Simulation summary

With r2SCAN, we obtain for Mn substituting for Co (site 3 of 3) in Fe6Co5Pd (P-3m1) (1 in 15) a mean density of states in a window of roughly ±0.4 eV centred on E$_{F}$ of 0.562 states/eV per atom, a spin polarization P close to the Fermi level of -51.13 %, a net μ$_{spin}$ per cell of 83.81 Bohr magnetons and a maximum atom-resolved spin moment of 3.163 Bohr magnetons.
Calculations on Sc$_{4}$PdZnAl$_{2}$ (R-3m) with BEEF-vdW yield a mean density of states in a window of roughly ±0.4 eV centred on E$_{F}$ of 0.721 states/eV per atom.
Calculations on a neutral Pd interstitial in Hf$_{2}$Pd (Fd-3m) (24-atom simulation cell) with vdW-DF yield a mean density of states in a window of roughly ±0.4 eV centred on E$_{F}$ of 1.035 states/eV per atom.
Calculations on a neutral Hf vacancy (site 1 of 3) in Hf5In3 (Cmmm) (32-atom cell) with r2SCAN+SOC yield a mean density of states in a window of roughly ±0.4 eV centred on E$_{F}$ of 0.754 states/eV per atom.
Calculations on InGa$_{2}$AlN$_{2}$P$_{2}$ (P1) with LDA yield a mean density of states in a window of roughly ±0.4 eV centred on E$_{F}$ of 0.066 states/eV per atom.
Calculations on a neutral missing Co atom (next to 4 Ag, 4 Co and 4 Nb) in TiNbCo$_{4}$Ag$_{2}$ (P-4m2) (32-atom simulation cell) with PBEsol yield a mean density of states in a window of roughly ±0.4 eV centred on E$_{F}$ of 0.761 states/eV per atom, a spin polarization P close to the Fermi level of -19.38 %, a net μ$_{spin}$ per cell of 1.57 Bohr magnetons and a maximum atom-resolved spin moment of 0.245 Bohr magnetons.
Calculations on a neutral missing Ca atom (16-fold site) in Ca$_{3}$Pt$_{7}$Al$_{2}$ (C2/m) (36-atom simulation cell) with PBEsol (remark: doubtful: a label or description may not fit the structure that was computed) yield a mean density of states in a window of roughly ±0.4 eV centred on E$_{F}$ of 0.458 states/eV per atom.
With OFR2, we obtain for TaTi$_{2}$Sn$_{2}$Se$_{10}$ (C2/m) a mean density of states in a window of roughly ±0.4 eV centred on E$_{F}$ of 0.322 states/eV per atom.
Calculations on a neutral Sr vacancy in SrPt2Cd4 (P42/mnm) (28-atom cell) with r2SCAN yield a mean density of states in a window of roughly ±0.4 eV centred on E$_{F}$ of 0.361 states/eV per atom.
Calculations on Rh replacing Si in Nb$_{3}$Si$_{2}$ (P4/mbm) (site fraction 1/12) with HSE06 yield a mean density of states in a window of roughly ±0.4 eV centred on E$_{F}$ of 0.372 states/eV per atom.
With SCAN+rVV10, we obtain for LuMn$_{4}$Al$_{8}$ (C2/m) a mean density of states in a window of roughly ±0.4 eV centred on E$_{F}$ of 0.566 states/eV per atom.
Calculations on a neutral Al interstitial in Al$_{3}$N$_{2}$As (P3m1) (48-atom simulation cell) with MS-B86bl yield a mean density of states in a window of roughly ±0.4 eV centred on E$_{F}$ of 0.124 states/eV per atom.
Calculations on a neutral missing Rh atom (site 1 of 4) in Sc$_{2}$TaRh$_{9}$ (P4/mmm) (48-atom simulation cell) with r2SCAN+SOC yield a mean density of states in a window of roughly ±0.4 eV centred on E$_{F}$ of 0.861 states/eV per atom.
With r2SCAN+rVV10, we obtain for Si replacing Ga in MnPdNiGa (I-4m2) (Si doping level: 12.5%) a mean density of states in a window of roughly ±0.4 eV centred on E$_{F}$ of 0.381 states/eV per atom, a spin polarization P close to the Fermi level of -2.61 %, a net μ$_{spin}$ per cell of 35.77 Bohr magnetons and a maximum atom-resolved spin moment of 3.920 Bohr magnetons.
With r2SCAN, we obtain for Pt replacing Rh in CrRh$_{3}$ (Pm-3m) (Pt doping level: 16.7%) a mean density of states in a window of roughly ±0.4 eV centred on E$_{F}$ of 1.033 states/eV per atom, a spin polarization P close to the Fermi level of 28.97 %, a net μ$_{spin}$ per cell of 3.641 Bohr magnetons and a maximum atom-resolved spin moment of 2.812 Bohr magnetons.
Calculations on a neutral missing Mo atom (site 1 of 2) in TaNbMo$_{4}$P$_{6}$ (P-6m2) (48-atom simulation cell) with HSE06 yield a mean density of states in a window of roughly ±0.4 eV centred on E$_{F}$ of 0.321 states/eV per atom.
Calculations on a neutral missing Sc atom (next to 2 C and 1 O) in Sc$_{8}$C$_{3}$Se$_{4}$O (R-3m) (32-atom simulation cell) with r2SCAN yield a mean density of states in a window of roughly ±0.4 eV centred on E$_{F}$ of 0.133 states/eV per atom.
Calculations on VPd$_{3}$Te$_{8}$ (C2/m) with PBEsol (remark: not the ground state) yield a mean density of states in a window of roughly ±0.4 eV centred on E$_{F}$ of 0.576 states/eV per atom, a spin polarization P close to the Fermi level of 18.19 % and a maximum atom-resolved spin moment of 1.618 Bohr magnetons.
Calculations on La$_{3}$Te$_{4}$ (I-43d) with optPBE-vdW yield a mean density of states in a window of roughly ±0.4 eV centred on E$_{F}$ of 0.931 states/eV per atom.
With LDA, we obtain for Pb replacing In (site 3 of 3) in Ba$_{2}$Ag$_{3}$In$_{4}$Ga (C222) (site fraction 1/12) a mean density of states in a window of roughly ±0.4 eV centred on E$_{F}$ of 0.542 states/eV per atom.
Calculations on a neutral Zr interstitial in Zr$_{3}$Pd$_{4}$Sb$_{4}$ (P1) (33-atom simulation cell) with PBEsol yield a mean density of states in a window of roughly ±0.4 eV centred on E$_{F}$ of 0.446 states/eV per atom.
Calculations on NbMoO4 (I-4m2) with r2SCAN yield a mean density of states in a window of roughly ±0.4 eV centred on E$_{F}$ of 0.268 states/eV per atom.
With HSE06, we obtain for ReMoAu$_{10}$ (Imm2) a mean density of states in a window of roughly ±0.4 eV centred on E$_{F}$ of 0.392 states/eV per atom, a spin polarization P close to the Fermi level of -1.63 % and a maximum atom-resolved spin moment of 2.691 Bohr magnetons.
Calculations on W substituting for Sc in NiAs-type ScTe (P63/mmc) (25% W) with HSE06 yield a mean density of states in a window of roughly ±0.4 eV centred on E$_{F}$ of 0.477 states/eV per atom.
Calculations on MgSc$_{4}$RuGa$_{2}$ (R-3m) with HSE06 yield a mean density of states in a window of roughly ±0.4 eV centred on E$_{F}$ of 0.349 states/eV per atom.
With r2SCAN+rVV10, we obtain for Au$_{4}$Ag$_{3}$In$_{2}$ (C2/m) a mean density of states in a window of roughly ±0.4 eV centred on E$_{F}$ of 0.287 states/eV per atom.
With PBEsol, we obtain for Se replacing S (3-fold site) in lacunar spinel Mo$_{4}$GaS$_{8}$ (F-43m) (Se doping level: 3.12%) (remark: doubtful: the cells may differ in a second way, such as a distortion that only some of them made, so their differences needn't come from the stated change) a mean density of states in a window of roughly ±0.4 eV centred on E$_{F}$ of 0.523 states/eV per atom.
With LDA, we obtain for rock-salt hafnium(III) nitride a mean density of states in a window of roughly ±0.4 eV centred on E$_{F}$ of 0.298 states/eV per atom, an isotropic shear modulus μ (Hill approximation) of 176.5 GPa, a Young's modulus (Voigt–Reuss–Hill average) of 443.4 GPa, an elastic stiffness c11 of 674.8 GPa, an elastic stiffness c12 of 117.3 GPa and an elastic stiffness c44 of 128.8 GPa. When it is measured, the shear modulus is 174 GPa (rock salt), the Young's modulus is 420 GPa (ceramic, 298 K, 5% porosity), the C11 is 679 GPa (295 K, neutron scattering), the C12 is 119 GPa (295 K, neutron scattering) and the C44 is 150 GPa (rock salt).
With LDA, we obtain for Ta replacing Ti in TiMo$_{4}$ (R-3m) (site fraction 1/7) a mean density of states in a window of roughly ±0.4 eV centred on E$_{F}$ of 0.576 states/eV per atom.
Calculations on Fe replacing Co (site 2 of 4) in Mn$_{3}$Co$_{7}$Pt$_{2}$ (Pm) (site fraction 1/14) with r2SCAN yield a mean density of states in a window of roughly ±0.4 eV centred on E$_{F}$ of 0.873 states/eV per atom, a spin polarization P close to the Fermi level of -40.16 %, a net μ$_{spin}$ per cell of 46.59 Bohr magnetons and a maximum atom-resolved spin moment of 3.405 Bohr magnetons.
With HSE06, we obtain for W replacing Hf in HfNb$_{4}$MoN$_{6}$ (R3) (site fraction 1/4) a mean density of states in a window of roughly ±0.4 eV centred on E$_{F}$ of 0.086 states/eV per atom.
With N12, we obtain for a neutral Pd-on-Cu antisite in RhPdCuAl (F-43m) (32-atom simulation cell) a mean density of states in a window of roughly ±0.4 eV centred on E$_{F}$ of 0.428 states/eV per atom.